Computed values

Within PBE, In5AlP6 in P3m1 is found to have a volume of 25.4 Å³ per atom.
Within Stillinger-Weber (force field), 10H-ZnS in P63mc (+1.5% isotropic strain within the (0001) plane) is found to have a volume of 20.0 Å³ per atom. Experiment gives unstrained ZnS (10-layer polytype, P63mc) a volume of 19.76 Å³/atom (diffraction).
K3NaCuCl6 in R-3m was studied in LDA, where its volume equals 25.7 Å³ per atom.
Within MACE-MPA-0 (machine-learned potential), Nb2TiVO8 in Cm (-1.6% biaxial strain in the (001) plane) is found to have a volume of 13.2 Å³ per atom.
Within PET-MAD-S 1.6 (machine-learned potential), wurtzite GaN in P63mc (+2% biaxial strain in the (0001) plane) is found to have a volume of 11.7 Å³ per atom. Experiment gives unstrained GaN (P63mc) a volume of 11.52 Å³/atom (diffraction).
ordered Zn0.75Hg0.25Te in Amm2 (ordered variant in Imm2) was studied in Stillinger-Weber (force field), where its volume equals 29.6 Å³ per atom.
Within MACE-MPA-0 (machine-learned potential), ZrSn2GeSi2N8 in Pm (-4.5% uniaxial strain along [001]) is found to have a volume of 13.8 Å³ per atom.
Within MACE-MPA-0 (machine-learned potential), layered LiCoO2 in R-3m (+2% isotropic strain within the (0001) plane) is found to have a volume of 8.7 Å³ per atom. In the lab, unstrained LiCoO2 (R-3m) shows a volume of 8.06 Å³/atom (diffraction).
ZnGa2SiO6 in P4/mmm was studied in SevenNet-0 (machine-learned potential), where its volume equals 10.2 Å³ per atom.
LiPdAl2 in Fm-3m (under 5 GPa) was studied in PET-MAD-S 1.6 (machine-learned potential), where its volume equals 13.3 Å³ per atom. In experiments on LiPdAl2 (Fm-3m) at ambient pressure, the volume is 13.81 Å³/atom (diffraction).
Within PBEsol, ZnIn2Se4 in Fmm2 is found to have a volume of 26.5 Å³ per atom. Experimentally, ZnIn2Se4 (I-4) has a volume of 26.60 Å³/atom (diffraction).
Within LDA, BiSbTe3 in R3m is found to have a volume of 32.3 Å³ per atom.